Task: estimate the HSE06 result for C8H8CuN6O4 [P2_1/c, #14].
Answer: calculated bandgap 2.5 eV

Q: What does r2SCAN+U give for BaMnF4 [I4_1/amd, #141]?
A: The calculated bandgap is 4.1 eV.

Task: estimate the HSE06 result for TlScSnCl6 [P312, #149].
Answer: calculated bandgap 4.0 eV

Q: What does HSE06 give for Y6CS5 [C2/m, #12]?
A: The calculated bandgap is 0.0 eV.

Q: What does r2SCAN give for open-framework Si (Si24)?
A: The calculated bandgap is 1.2 eV.
Experimentally, it has a band gap of 1.3 eV (orthorhombic o-Si24 (CAS zeolite type), quasidirect, approximate).

Q: What does r2SCAN give for CoAl3 [P4_2/mnm, #136]?
A: The calculated bandgap is 0.0 eV.

Q: What does HSE06 give for NaMnGe2Cl8 [P-1, #2]?
A: The calculated bandgap is 1.2 eV.

Q: What does HSE06 give for Ca3MgFe2(CO3)6 [P-1, #2]?
A: The calculated bandgap is 4.0 eV.

Task: estimate the r2SCAN+U result for Ba3MnFe2O8 [P-3m1, #164].
Answer: calculated bandgap 1.6 eV

Q: What does HSE06 give for NdCuO2 [R-3m, #166] (remark: 4f levels left out)?
A: The calculated bandgap is 3.8 eV.
When it is measured, the optical gap is 3.14 eV (powder).

Q: What does HSE06 give for Li2Fe3SbO8 [P63mc]?
A: The calculated bandgap is 3.0 eV.

Task: estimate the r2SCAN+rVV10 result for K3ClF2 [Immm, #71].
Answer: calculated bandgap 5.8 eV